DFT results

Mg5CdS6 in C2/m by G0W0 with spin-orbit coupling -> calculated band gap 3.74 eV
LiMoIn26P26 in F-43m by r2SCAN+rVV10 -> magnetic moment 0.09 μB per atom
Cr4Mo2O9 in P-3c1 by r2SCAN+U -> magnetic moment 0.00 μB per atom
V5WO12 in Cmmm by DFT-r2SCAN (remark: the magnetic order is undecided) -> magnetic moment 0.39 μB per atom
sodium oxide in Fm-3m by DFT-r2SCAN -> volume 13.8 Å³ per atom; vs expt.: volume 14.25 Å³/atom (diffraction)
YCo2P2 in I4/mmm by DFT-r2SCAN -> formation energy -1.03 eV per atom
Ag2In2GeSe6 in Cc, (010) surface by r2SCAN+rVV10 -> surface energy 0.46 J/m²
Sb3AsS6 in P21, no spin by r2SCAN+rVV10 -> volume 24.4 Å³ per atom
B3AsP2 in P3m1, (11-21) facet by DFT-r2SCAN (remark: may be polar) -> surface energy 1.77 J/m²
CsZn4Ga5Se12 in P1 by r2SCAN+rVV10 -> volume 24.8 Å³ per atom
ScZr2NbC2N2 in R-3m by DFT-r2SCAN -> volume 11.9 Å³ per atom
AcSn3 in P63/mmc, (10-12) surface by DFT-r2SCAN -> surface energy 0.49 J/m²